DFT results

We ran DFT-PBEsol on CaWO4 (I41/a) and found that its bulk modulus is 82 GPa. Measurements on it find a bulk modulus of 74 GPa (scheelite, powder, ADXRD in diamond-anvil cell).